How well do first-principles methods describe C18H16Cl2N4Pd (P-1)?

### Volume
| source | value | notes |
|---|---|---|
| r²SCAN+D3(BJ) | 10.22 Å³/atom | calculated |
| rVV10 | 10.28 Å³/atom | calculated |
| HSE06+D3 | 10.62 Å³/atom | calculated |
| PET-OMat-S+D3(BJ) (machine-learned potential) | 10.5 Å³/atom | calculated |
| r²SCAN+rVV10 | 10.15 Å³/atom | calculated |
| measured | 10.83 Å³/atom | 293 K, diffraction |
| measured | 10.46 Å³/atom | 100 K, diffraction |